Calculated properties

According to r2SCAN+rVV10, NaEuCl4 [P-1] has a volume of 25.1 Å³/atom.
At the HSE06 hybrid DFT level, indium(I) tetrafluoroborate (InBF4) [No. 216] shows a volume of 18.0 Å³/atom. As measured, InBF4 (Pnma) has a volume of 16.09 Å³/atom (diffraction).
At the r2SCAN meta-GGA level, MgN2 [No. 139] shows a volume of 9.9 Å³/atom.
According to r2SCAN meta-GGA, tungsten diboride (WB2) [No. 59] has a volume of 9.5 Å³/atom. In the lab, WB2 (P6/mmm) shows a volume of 8.03 Å³/atom (diffraction).